Nd2InTl [P4/mmm, tetragonal] was studied in GGA-PBEsol, where its cell parameter a equals 3.835 Å, its lattice constant c equals 7.667 Å, its crystal density equals 8.949 g/cm³, its nearest-neighbor distance averaged over all atoms equals 3.317 Å and its avg. distance from Tl to its 8 NNs equals 3.328 Å.

Within r²SCAN, Rb2InCuCl6 [Fm-3m, cubic] is found to have a cell parameter a of 10.10 Å, a crystal density of 3.629 g/cm³, a nearest-neighbor distance averaged over all atoms of 2.718 Å and an avg. distance from Rb to its 12 NNs of 3.569 Å.

Within r2SCAN+rVV10, TaMoS3Se [Pmc2_1, orthorhombic] is found to have a cell parameter a of 3.294 Å, a cell parameter along the b axis of 5.711 Å, a lattice constant c of 12.49 Å, a crystal density of 6.388 g/cm³, a nearest-neighbor distance averaged over all atoms of 2.445 Å and an avg. distance from Mo to its 6 NNs of 2.462 Å.

Within r²SCAN, cassiterite (tin dioxide) is found to have a cell parameter a of 4.760 Å, a lattice constant c of 3.201 Å, a crystal density of 6.902 g/cm³, a nearest-neighbor distance averaged over all atoms of 2.059 Å and an avg. distance from Sn to its 6 NNs of 2.064 Å. In experiments on it, a = 4.737, c = 3.186 Å (rutile, 298 K) and the density is 6.85 g/cm³ (tetragonal, 298 K).

ZrIr2Si [Cmcm, orthorhombic] was studied in r²SCAN, where its cell parameter a equals 3.728 Å, its cell parameter along the b axis equals 9.656 Å, its lattice constant c equals 6.913 Å, its crystal density equals 13.45 g/cm³, its nearest-neighbor distance averaged over all atoms equals 2.511 Å and its avg. distance from Si to its 9 NNs equals 2.569 Å.

Cu3Au-type TiPt3 was studied in r²SCAN, where its cell parameter a equals 3.925 Å, its crystal density equals 17.39 g/cm³, its nearest-neighbor distance averaged over all atoms equals 2.775 Å and its avg. distance from Pt to its 12 NNs equals 2.775 Å. In the lab, it shows a = 3.916 Å (L1_2).

CdI2-type GeI2 [P-3m1] was studied in r2SCAN+rVV10, where its cell parameter a equals 4.226 Å, its lattice constant c equals 6.905 Å, its crystal density equals 5.076 g/cm³, its nearest-neighbor distance averaged over all atoms equals 3.002 Å and its avg. distance from I to its 3 NNs equals 3.002 Å. When GeI2 (P-3m1) is measured, a = 4.245 Å (CdI2 type).

Ni3Bi [Pm-3m, cubic] was studied in GGA-PBEsol, where its cell parameter a equals 3.772 Å, its crystal density equals 11.92 g/cm³, its nearest-neighbor distance averaged over all atoms equals 2.667 Å and its avg. distance from Bi to its 12 NNs equals 2.667 Å.

Within rev-vdW-DF2, samarium oxybromide [P4/nmm, tetragonal] is found to have a cell parameter a of 3.961 Å, a lattice constant c of 7.633 Å, a crystal density of 6.830 g/cm³, a nearest-neighbor distance averaged over all atoms of 2.600 Å and an avg. distance from Sm to its 4 NNs of 2.304 Å. In experiments on it, a = 3.95, c = 7.909 Å and the density is 6.616 g/cm³.

Within GGA-PBEsol, HfFeIr2Co2Ga2 [P-4m2, tetragonal] is found to have a cell parameter a of 4.010 Å, a lattice constant c of 6.646 Å, a crystal density of 13.61 g/cm³, a nearest-neighbor distance averaged over all atoms of 2.550 Å and an avg. distance from Ga to its 12 NNs of 2.683 Å.

MoNi3Cu4 [P-4m2, tetragonal] was studied in r²SCAN, where its cell parameter a equals 3.676 Å, its lattice constant c equals 6.889 Å, its crystal density equals 9.387 g/cm³, its nearest-neighbor distance averaged over all atoms equals 2.485 Å and its avg. distance from Cu to its 12 NNs equals 2.546 Å.

Within HSE, 4H-silicon carbide is found to have a cell parameter a of 3.071 Å, a lattice constant c of 10.05 Å, a crystal density of 3.244 g/cm³, a nearest-neighbor distance averaged over all atoms of 1.880 Å and an avg. distance from Si to its 4 NNs of 1.882 Å. In the lab, it shows a = 3.073, c = 10.05 Å (4H) and a density of 3.21 g/cm³ (4-layer polytype, ceramic, sintered, mixed 4H/6H, powder with 0.6 wt% O).

Within r²SCAN, ZrTiIr [Imma, orthorhombic] is found to have a cell parameter a of 5.379 Å, a cell parameter along the b axis of 5.514 Å, a lattice constant c of 7.092 Å, a crystal density of 10.46 g/cm³, a nearest-neighbor distance averaged over all atoms of 2.728 Å and an avg. distance from Zr to its 16 NNs of 3.145 Å.

Within r2SCAN+D3(BJ), ZrTiSe4 [C2/m] is found to have a cell parameter a of 13.74 Å, a cell parameter along the b axis of 3.670 Å, a lattice constant c of 6.359 Å, a crystal density of 5.305 g/cm³, a nearest-neighbor distance averaged over all atoms of 2.588 Å and a conventional unit cell angle β of 117.4 deg.

CrB-type yttrium monosilicide was studied in r²SCAN, where its cell parameter a equals 4.284 Å, its cell parameter along the b axis equals 10.57 Å, its lattice constant c equals 3.835 Å, its crystal density equals 4.475 g/cm³, its nearest-neighbor distance averaged over all atoms equals 2.725 Å and its avg. distance from Si to its 2 NNs equals 2.493 Å. In the lab, it shows a = 4.26, b = 10.53, c = 3.83 Å (orthorhombic Cmcm, 300 K, powder XRD, on the paper's own axes) and a density of 4.53 g/cm³ (X-ray).

A 2D form of Ta2CSeTe (parallel-stacked bilayer, Te on top of Ta) was studied in r2SCAN+D3(BJ), where its cell parameter a equals 3.366 Å, its nearest-neighbor distance averaged over all atoms equals 2.431 Å, its height difference Δz between the highest and lowest atoms equals 15.38 Å and its vertical separation of the two layer centers equals 9.336 Å.

Within r²SCAN, ReGaSi [P4/nmm, tetragonal] is found to have a cell parameter a of 3.191 Å, a lattice constant c of 8.028 Å, a crystal density of 11.54 g/cm³, a nearest-neighbor distance averaged over all atoms of 2.567 Å and an avg. distance from Ga to its 14 NNs of 2.831 Å. In the lab, it shows a = 3.194, c = 8.054 Å (primitive tetragonal, ordered MoSi2-related, single crystal, 300 K, single-crystal X-ray diffraction).

Mg4ZnSiAl4 [Pmmm, orthorhombic] (SL with (m, n) = (1, 1)) was studied in GGA-PBEsol (remark: doubtful: the k-mesh, or the interpolation on it, may be too coarse), where its cell parameter a equals 2.944 Å, its cell parameter along the b axis equals 4.378 Å and its lattice constant c equals 13.94 Å.

lautite (CuAsS) was studied in r²SCAN, where its cell parameter a equals 11.34 Å, its cell parameter along the b axis equals 3.770 Å, its lattice constant c equals 5.409 Å, its crystal density equals 4.899 g/cm³, its nearest-neighbor distance averaged over all atoms equals 2.270 Å and its avg. distance from S to its 4 NNs equals 2.280 Å. As measured, it has a = 11.356, b = 3.754, c = 5.453 Å (diffraction, on the paper's own axes). As measured, CuAsS (lautite, Pna21) has a density of 4.878 g/cm³ (from X-ray cell).

Within r²SCAN, W2BC2 [Imm2] is found to have a cell parameter a of 2.850 Å, a cell parameter along the b axis of 3.276 Å, a lattice constant c of 10.03 Å, a crystal density of 14.27 g/cm³, a nearest-neighbor distance averaged over all atoms of 1.883 Å and an avg. distance from W to its 8 NNs of 2.313 Å.

MoRuSi [P-6m2, hexagonal] was studied in r²SCAN, where its cell parameter a equals 4.152 Å, its lattice constant c equals 2.794 Å, its crystal density equals 8.962 g/cm³, its nearest-neighbor distance averaged over all atoms equals 2.523 Å and its avg. distance from Mo to its 14 NNs equals 2.777 Å.

CsTlPdSe2 [Imm2, orthorhombic] was studied in HSE, where its cell parameter a equals 3.813 Å, its cell parameter along the b axis equals 8.207 Å, its lattice constant c equals 10.03 Å, its crystal density equals 6.363 g/cm³, its nearest-neighbor distance averaged over all atoms equals 2.834 Å and its avg. distance from Pd to its 4 NNs equals 2.495 Å.

FeWP2 [P63/mmc] was studied in GGA-PBEsol, where its cell parameter a equals 3.251 Å, its lattice constant c equals 11.26 Å, its crystal density equals 9.725 g/cm³, its nearest-neighbor distance averaged over all atoms equals 2.295 Å and its avg. distance from Fe to its 6 NNs equals 2.239 Å.

Within HSE, fergusonite YNbO4 [C2/c] is found to have a cell parameter a of 7.034 Å, a cell parameter along the b axis of 10.96 Å, a lattice constant c of 5.066 Å, a crystal density of 5.576 g/cm³, a nearest-neighbor distance averaged over all atoms of 1.942 Å and a conventional unit cell angle β of 131.4 deg. Experiment gives it a = 7.645, b = 10.999, c = 5.317 Å (structure refinement by Weitzel & Schröcke, on the paper's own axes) and a density of 5.57 g/cm³ (β-fergusonite, calculated from cell).